Computed values

Formula & Symmetry & System & Functional & Calculated electronic band gap [eV] & expt. \\
\hline
PdKCsCl$_4$ & Pmmm, #47 & +3% biaxial strain in the (001) plane & B3PW91 & 3.57 & - \\
CoSrO$_6$Br & P312, #149 & +1% uniaxial strain along [0001], other dimensions held & HSE06 & 2.83 & - \\
Ga2AlN3 & I-4m2 & at 5 GPa & TASK & 3.78 & Ga2AlN3 (alloy, P63mc): band gap = 4.09 eV (film, photoluminescence peak) \\
L10 MnIr & - & +2.25% uniaxial strain along [001] & HSE06 & 0.00 & - \\
BeHgMg2S4 & R3m & - & LDA & 1.28 & - \\
In5P3Sb2 & R3m & - & HSE06 & 0.00 & - \\
NbAg$_3$S$_4$ & I$\bar{4}$3m, #217 & - & r2SCAN & 1.38 & - \\
Sn$_2$As$_2$Te$_5$ & P$\bar{3}$m1, #164 & - & HSE06 & 0.30 & - \\
Mg$_2$SeS & P3m1, #156 & 1 + 1 superlattice & PBEsol & 2.74 & - \\
Cu$_2$Ti & P6/mmm, #191 & - & PBEsol & 0.00 & - \\
SnO2 & C2/m & - & HSE06 & 2.87 & SnO2 (P42/mnm): band gap = 3.6 eV (n-type) \\
CdPb$_2$O$_2$ICl & Cm, #8 & - & optPBE-vdW & 2.36 & - \\
AuLaBaS$_3$ & Cmcm, #63 & on the lattice of BaLaAgS3 & DD-r2SCANH & 2.96 & - \\
Ag6Al & C2/m & - & HSE06 & 0.00 & - \\
Cu$_2$Pt$_6$CaSr$_3$ & R3m, #160 & - & r2SCAN+SOC & 0.00 & - \\
Mg2Cd2SSe3 & P3m1 & -1% biaxial strain in the (11-20) plane & DD-r2SCANH & 2.94 & - \\